formula  space group  case  theory  remark  calculated band gap E_g [eV]  lab value
CSiO₄  #109  +2.4% uniaxial strain along [110], other dimensions held  HSE06@PBE  -  6.74  -
CdTe₅  #53  +1% uniaxial strain along [010]  revPBE+D3(BJ)  -  0.00  -
AuInTeSe  R3m  -  DFT-PBEsol  -  0.00  -
B20 MnSi  #198  +1% biaxial strain in the (111) plane  DFT-PBE  -  0.00  unstrained MnSi (P213): band gap 0 eV (a metal, no gap)
hcp Tl  -  +0.5% biaxial strain in the (0001) plane  PW91  -  0.00  unstrained Tl (P63/mmc): band gap 0 eV (a metal, no gap)
Ni₂PCl  #99  -  DFT-PBE  -  0.00  -
Hf2ZrS6  C2/m  -3% biaxial strain in the (001) plane  PBE0@PBE  -  2.04  -
HfTi₃O₈  #115  -  DFT-PBEsol  -  2.07  -
Ge₂Sn  #156  -  DFT-PBE  -  0.00  -
YGa₃Al₂N₆  #156  -  HSE06@PBE  -  3.10  -
Mg5ZnTe6  P31m  -  DFT (r2SCAN)  -  2.81  -
cassiterite (SnO₂)  -  -  hybrid DFT (HSE06)  -  2.30  band gap 3.5 eV (approximate)
MgZnSe2  P3m1  +0.75% uniaxial strain along [0001]  PBEsol+D3  -  1.80  -
MgZn₅S₃Se₃  #6  -  HSEsol  -  2.68  -
GeSi₃O₈  #65  -  GW (G0W0 from PBEsol)  -  6.47  -
SrPbTi₂S₆  #123  -  PW91  -  0.00  -
SnSiO4  P2  -1.6% biaxial strain in the (100) plane  hybrid DFT (HSE06)  -  4.00  -
Al₄TeSe₂S  #156  -1.5% biaxial strain in the (0001) plane  SCAN  -  0.69  -
In₂GeSiO₇  #8  -  HSE06@PBE  -  4.24  -
antifluorite Rb₂Se  -  -  PBE+D3(BJ)  -  1.97  -
WO₂F₂  #26  +2% biaxial strain in the (100) plane  DFT (LDA)  -  2.42  -
Ge₃Sb₂S₃Te₃  #8  +1.5% biaxial strain in the (100) plane  PBE0@PBE  -  1.30  -
TaAsI  #156  -  PBE+D3(BJ)  -  0.00  -
InGaAs2  Aem2  -  DFT (r2SCAN)  -  0.39  Ga0.5In0.5As (alloy): band gap 0.8 eV (polycrystal, 100 K, direct, n = 5e16 to 2.5e18 cm-3, photoconductivity)
Li₂O₃  #224  on the lattice of Ag2O3  DFT (r2SCAN)  -  0.00  -
Zn2TiSnO6  R3  -  vdW-DF2  -  2.72  -
SnSi₅  #156  +0.5% biaxial strain in the (0001) plane  PBE0  doubtful: the step to a band edge, which was taken from another method's bands, may not hold here  1.57  -
TlAuSe  #123  at 15 GPa  PW91  -  0.00  -
ilmenite-type LiTaO₃  -  -  PBE0@PBE  -  6.94  LiTaO3 (R3c): optical gap 4.64 eV (single crystal, optical absorption)
TiCr₂Ge₆  #21  -4.5% biaxial strain in the (001) plane  BLYP  -  0.00  -
Na3As-type Na₃Sb  -  on the lattice of Na3Bi  DFT (LDA)  -  0.37  Na3Sb (hexagonal, Na3As type, P63/mmc): band gap 1.1 eV (n-type)
Ba₂VRuO₆  #123  +2.4% shear strain between [100] and [001]  DFT (LDA)  -  0.00  -